Computed values

Compound; Symmetry; Case; Functional; Remark; Result; lab value
BaCaTi2O6; Amm2; Cs substituting for Ba, 1 in 4; DFT-r2SCAN; -; "lattice constant a 7.790 Å; lattice constant b 5.612 Å; lattice constant c 5.659 Å; mean distance from the doped site to its 12 nearest neighbours 2.928 Å; change in volume per atom 0.929 %"; -
tetragonal ordered Sn₀.₅Ge₀.₅Sb; I4̄2d, tetragonal; Bi substitutional on Sn, dopant: Bi, 12.5%; DFT-PBEsol; -; "lattice constant a 8.155 Å; lattice constant c 6.178 Å; mean distance from the doped site to its 6 nearest neighbours 3.134 Å; change in volume per atom 0.623 %"; -
orthorhombic K₂AuP; Cmcm, orthorhombic; -; DFT-PBEsol; -; "lattice constant a 9.732 Å; lattice constant b 7.357 Å; lattice constant c 6.109 Å; density 4.649 g/cm³; mean distance to the nearest neighbour 2.834 Å; mean distance from Au to its 2 nearest neighbours 2.390 Å"; a = 9.787, b = 7.395, c = 6.168 Å (diffraction, on the paper's own axes)
D022 zirconium trialuminide; -; Ga substitutional on Al (site 2 of 2), 1 out of 27; DFT-PBE; -; "lattice constant a 3.958 Å; lattice constant c 9.022 Å; mean distance from the doped site to its 12 nearest neighbours 2.938 Å; change in volume per atom -0.090 %"; -
bcc potassium; -; -; DFT-r2SCAN; -; "lattice constant a 5.347 Å; density 0.849 g/cm³; mean distance to the nearest neighbour 4.631 Å; mean distance from K to its 8 nearest neighbours 4.631 Å"; a = 5.344 Å, density 0.855 g/cm³ (bcc, 293 K)
orthorhombic Nb₂W₄Mo; Fmm2, orthorhombic; -; DFT-PBE; -; "lattice constant a 3.206 Å; lattice constant b 4.541 Å; lattice constant c 31.85 Å; density 14.57 g/cm³; mean distance to the nearest neighbour 2.747 Å; mean distance from Mo to its 14 nearest neighbours 2.958 Å"; -
tetragonal YPd₂Sb₂; P4/nmm, tetragonal; -; DFT-PBE; -; "lattice constant a 4.467 Å; lattice constant c 11.28 Å; density 8.043 g/cm³; mean distance to the nearest neighbour 2.773 Å; shortest distance between two atoms 2.568 Å"; -
Ge5Si9; C2; Mg substituting for Si (site 4 of 5), 11.1% Mg; DFT-PBE; -; "lattice constant a 12.47 Å; lattice constant b 5.717 Å; lattice constant c 8.877 Å; mean distance from the doped site to its 4 nearest neighbours 2.609 Å; change in volume per atom 3.648 %"; -
orthorhombic InBAl₂Sb₄; Pmm2, orthorhombic; -; DFT-PBEsol; -; "lattice constant a 4.204 Å; lattice constant b 8.550 Å; lattice constant c 6.054 Å; density 5.088 g/cm³; mean distance to the nearest neighbour 2.499 Å; mean distance from Sb to its nearest neighbour 2.412 Å"; -
monoclinic BiSb₃S₂Te₄; Cm, monoclinic; -; DFT (LDA); -; "lattice constant a 19.52 Å; lattice constant b 4.148 Å; lattice constant c 7.163 Å; density 6.648 g/cm³; mean distance to the nearest neighbour 2.841 Å; β of the conventional cell 98.25 °"; -
rhombohedral ordered NaLiTe₀.₅Se₀.₅; R3m, rhombohedral; -; DFT-PBEsol; -; "lattice constant a 4.723 Å; lattice constant c 23.06 Å"; -
rhombohedral NaBiSn₂O₆; R3, rhombohedral; Sb substitutional on Sn (site 2 of 2), 1 out of 6; DFT-PBEsol; -; "lattice constant a 5.687 Å; lattice constant c 14.16 Å; mean distance from the doped site to its 6 nearest neighbours 2.072 Å; change in volume per atom 1.602 %"; -
monoclinic Be₅Fe₂Al₄; C2/m, monoclinic; Li substitutional on Be (site 3 of 3), 1 out of 15; DFT-PBE; -; "lattice constant a 7.586 Å; lattice constant b 4.391 Å; lattice constant c 7.852 Å; mean distance from the doped site to its 6 nearest neighbours 2.287 Å; change in volume per atom 1.263 %"; -
cubic carbon; Fd3̄m, cubic; -; DFT-r2SCAN; -; lattice constant a 3.560 Å; a = 3.55 Å (diamond, 298 K)
L10 PtFe; P4/mmm; -; DFT-PBEsol; not the ground state; "lattice constant a 2.700 Å; lattice constant c 3.653 Å"; a = 2.719, c = 3.722 Å (ordered FePt, small tetragonal cell)
orthorhombic MoGeSi; Fdd2, orthorhombic; -; DFT-r2SCAN; -; "lattice constant a 4.692 Å; lattice constant b 8.775 Å; lattice constant c 8.292 Å; density 7.653 g/cm³; mean distance to the nearest neighbour 2.571 Å; shortest distance between two atoms 2.568 Å"; -
HfVO4; P21; -; DFT-r2SCAN; -; "lattice constant a 4.915 Å; lattice constant b 5.012 Å; lattice constant c 5.115 Å"; -
beta-mercury sulfide; -; Se substitutional on S, 1 out of 16; DFT-PBEsol; -; "lattice constant a 5.904 Å; mean distance from the doped site to its 4 nearest neighbours 2.644 Å; change in volume per atom 0.789 %"; -
trigonal LiAgF₂; P3m1, trigonal; Ni substitutional on Ag, 1 out of 9; DFT-PBE; -; "lattice constant a 3.158 Å; lattice constant c 6.198 Å; mean distance from the doped site to its 4 nearest neighbours 2.007 Å; change in volume per atom -0.264 %"; -
Ga5BAs6; P3m1; Ge substituting for B, 1 in 4; DFT-PBEsol; -; "lattice constant a 3.966 Å; lattice constant c 19.27 Å; mean distance from the doped site to its nearest neighbour 2.441 Å; change in volume per atom 1.858 %"; -
Y2TaNbO8; C2; Ca substituting for Y (site 1 of 2), 1 in 4; DFT-PBEsol; -; "lattice constant a 7.007 Å; lattice constant b 10.92 Å; lattice constant c 5.049 Å; mean distance from the doped site to its 8 nearest neighbours 2.405 Å; change in volume per atom 0.832 %"; -
InGa2As3; Imm2; Ge substituting for As (next to 3 Ga and 1 In), 1 in 15; DFT-PBEsol; -; "lattice constant a 4.099 Å; lattice constant b 12.32 Å; lattice constant c 5.845 Å; mean distance from the doped site to its 4 nearest neighbours 2.475 Å; change in volume per atom 0.037 %"; -
monoclinic CsAg₃S₂; C2/m, monoclinic; As substitutional on S (site 1 of 2), 1 out of 12; DFT-r2SCAN; -; "lattice constant a 16.19 Å; lattice constant b 4.304 Å; lattice constant c 9.152 Å; mean distance from the doped site to its 4 nearest neighbours 2.621 Å; change in volume per atom 0.455 %"; -
wurtzite gallium arsenide; -; -; DFT-PBEsol; -; "lattice constant a 4.010 Å; lattice constant c 6.608 Å; density 5.220 g/cm³; mean distance to the nearest neighbour 2.460 Å; mean distance from Ga to its 4 nearest neighbours 2.463 Å"; "a = 3.989, c = 6.564 Å (powder); GaAs (F-43m): density 5.3165 g/cm³ (300 K)"
tetragonal Pd₅CdAs; P4/mmm, tetragonal; Zn substitutional on Pd (12-fold site), dopant: Zn, 10%; DFT-r2SCAN; -; "lattice constant a 4.040 Å; lattice constant c 6.932 Å; mean distance from the doped site to its 12 nearest neighbours 2.824 Å; change in volume per atom -0.275 %"; -
orthorhombic Pb₄SnS₅; Immm, orthorhombic; Li substitutional on Pb (site 2 of 2), dopant: Li, 12.5%; DFT-r2SCAN; -; "lattice constant a 4.108 Å; lattice constant b 5.841 Å; lattice constant c 20.95 Å; mean distance from the doped site to its 6 nearest neighbours 2.860 Å; change in volume per atom -4.230 %"; -
monoclinic Pb₃CdTe₄; C2/m, monoclinic; -; DFT-PBEsol; -; "lattice constant a 14.80 Å; lattice constant b 4.485 Å; lattice constant c 7.745 Å; density 8.156 g/cm³; mean distance to the nearest neighbour 3.098 Å; β of the conventional cell 99.73 °"; -
monoclinic silica; P2₁, monoclinic; -; DFT-PBEsol; -; "lattice constant a 4.986 Å; lattice constant b 8.324 Å; lattice constant c 5.070 Å; density 2.177 g/cm³; mean distance to the nearest neighbour 1.615 Å; β of the conventional cell 119.4 °"; SiO2 (amorphous, fused quartz fiber): density 2.2 g/cm³
trigonal InGa₂Al₃N₆; P3m1, trigonal; Pb substitutional on Al (site 1 of 3), 1 out of 9; DFT-PBEsol; -; "lattice constant a 3.240 Å; lattice constant c 15.82 Å; mean distance from the doped site to its 4 nearest neighbours 2.291 Å; change in volume per atom 3.700 %"; -
rhombohedral ScAl₃O₆; R3, rhombohedral; Zr substitutional on Sc, 1 out of 4; DFT-PBE; -; "lattice constant a 4.979 Å; lattice constant c 13.37 Å; mean distance from the doped site to its 6 nearest neighbours 2.168 Å; change in volume per atom 0.904 %"; -
rhombohedral SrMgSe₂; R3̄m, rhombohedral; Rb substitutional on Sr, -1.5% (0001) biaxial strain ({111} of the parent cubic lattice), 1 out of 7 replaced; DFT-PBEsol; -; "lattice constant a 4.063 Å; lattice constant c 20.60 Å; mean distance from the doped site to its 6 nearest neighbours 3.166 Å; change in volume per atom 1.119 %"; -
monoclinic AgCu₂Al₃O₆; C2/m, monoclinic; -; DFT-PBEsol; -; "lattice constant a 14.22 Å; lattice constant b 2.860 Å; lattice constant c 6.671 Å; density 5.559 g/cm³; mean distance to the nearest neighbour 1.887 Å; β of the conventional cell 114.9 °"; -